[RPBE] TiZr2TaN4 (space group P4/mmm, No. 123): calculated VBM–CBM gap = 0.0 eV
[DFT (PBE)] antifluorite Li2O, +1.5% [001]/[110] shear strain: calculated VBM–CBM gap = 4.9 eV [measured: unstrained Li2O (Fm-3m): band gap = 8.0 eV]
[HSE06@PBE] Al2GaN3 (space group I4/mmm, No. 139), uniaxial [100] strain of +3%, laterally clamped: calculated VBM–CBM gap = 3.6 eV [measured: Al2GaN3 (alloy, P63mc): band gap = 4.87 eV (film, optical transmittance and reflectance)]
[DFT (PBEsol)] A15 IrNb3: calculated VBM–CBM gap = 0.0 eV [measured: band gap = 0 eV (A15, a metal, no gap)]
[TASK] ordered Sc0.5Ga0.5N (space group R-3m, No. 166): calculated VBM–CBM gap = 2.3 eV
[DFT (PBEsol)] calcite-type MgCO3, biaxially strained by +1.6% in the (10-10) plane, cell otherwise fixed: calculated VBM–CBM gap = 4.9 eV
[HSE06@PBE] BeCdSSe (space group P3m1), -2.4% biaxial strain in the (0001) plane: calculated VBM–CBM gap = 1.6 eV
[DFT (PBEsol)] ordered In0.5Ga0.25Al0.25As (space group P-42m, No. 111), lattice fixed to that of In2GaAlSb4: calculated VBM–CBM gap = 0.0 eV
[DFT (LDA)] Zn2CaN2 (space group P-3m1, No. 164): calculated VBM–CBM gap = 1.1 eV [measured: band gap = 1.92 eV (trigonal, isostructural to CaMg2N2, ceramic, 300 K, photoluminescence)]
[DFT (PBEsol)] beta-Li3Sb: calculated VBM–CBM gap = 0.7 eV [measured: band gap = 1.25 eV (β)]
[DFT (r2SCAN)] Ga (space group Cmce, No. 64), at 10 GPa: calculated VBM–CBM gap = 0.0 eV [measured: Ga (Cmce) at ambient pressure: band gap = 0 eV (a metal, no gap)]
[DFT (PBEsol)] CsCl-type MoTa, 1:1 superlattice: calculated VBM–CBM gap = 0.0 eV
[DFT (PBEsol)] WTiTaC3 (space group I4mm, No. 107): calculated VBM–CBM gap = 0.0 eV
[optB88-vdW] γ-CuTi-type AgZr: calculated VBM–CBM gap = 0.0 eV
[hybrid DFT (HSE06)] NaNS3 (space group R-3c, No. 167): calculated VBM–CBM gap = 0.0 eV
[DFT (LDA)] InNaO2 (space group R-3m, No. 166): calculated VBM–CBM gap = 2.1 eV [measured: optical gap = 3.85 eV (from a Tauc plot, at an unstated temperature, by diffuse reflectance, on a powder)]
[DFT (r2SCAN)] Mg2Ni3N (space group R-3m): calculated VBM–CBM gap = 0.0 eV
[GW (G0W0@PBEsol)] GaP, -0.75% equibiaxial strain in (001): calculated VBM–CBM gap = 2.0 eV [measured: GaP (F-43m): band gap = 2.25 eV (p-type)]
[DFT (LDA)] B2 TiRu (space group Pm-3m), +2% biaxial strain in the (110) plane: calculated VBM–CBM gap = 0.0 eV [measured: unstrained TiRu (B2, Pm-3m): band gap = 0 eV (a metal, no gap)]
[HSEsol] SnMgO3 (space group R-3, No. 148), lattice fixed to that of MgTiO3: calculated VBM–CBM gap = 5.1 eV [measured: SnMgO3 (phase not stated): optical gap = 3.38 eV (film, direct allowed, spray-deposited from 1:1 Mg:Sn solution, annealed at 500 C, Tauc plot)]
[DFT (PBEsol)] epsilon-Ti2N (space group P42/mnm), +1.6% uniaxial strain along [110]: calculated VBM–CBM gap = 0.0 eV
[DFT (r2SCAN)] NaNCO (space group R3m, No. 160), -1.2% equibiaxial strain in (0001): calculated VBM–CBM gap = 5.0 eV
[DFT (PBEsol)] NaI (space group Fm-3m): calculated VBM–CBM gap = 3.6 eV [measured: band gap = 5.9 eV]
[hybrid DFT (HSE06)] ceria (CeO2) (space group Fm-3m), +1% uniaxial strain along [111]: calculated VBM–CBM gap = 3.6 eV [measured: unstrained CeO2 (fluorite, Fm-3m): band gap = 3.2 eV (single crystal, UV-visible absorption)]
[HSE06@PBE] cubic BaCl2: calculated VBM–CBM gap = 6.9 eV
[HSE06@PBE] ZnTe, at 2 GPa: calculated VBM–CBM gap = 2.4 eV [measured: ZnTe (F-43m) at ambient pressure: band gap = 2.3 eV (bulk)]
[DFT (PBE)] NbP (space group I4_1md, No. 109), at 3 GPa: calculated VBM–CBM gap = 0.0 eV [measured: NbP (I41md) at ambient pressure: band gap = 0 eV (a metal, no gap)]
[GW (G0W0@PBE)] zinc-blende BN, uniaxial [110] strain of -3%, laterally clamped: calculated VBM–CBM gap = 5.9 eV [measured: unstrained BN (cubic (zincblende), F-43m): band gap = 6.0 eV (indirect)]
[HSE06@PBE] cubic BiAgCs2Br6, at 1.5 GPa: calculated VBM–CBM gap = 2.1 eV [measured: BiAgCs2Br6 (double perovskite, Fm-3m) at ambient pressure: band gap = 1.95 eV (diffuse reflectance)]
[DFT (r2SCAN)] Heusler AlCu2Hf: calculated VBM–CBM gap = 0.0 eV
[DFT (PBEsol)] AlRuTaTi (space group P4mm, No. 99): calculated VBM–CBM gap = 0.0 eV
[DFT (PBE)] 2H-SiC, at 2 GPa: calculated VBM–CBM gap = 2.3 eV [measured: SiC (2H, P63mc) at ambient pressure: band gap = 3.2 eV]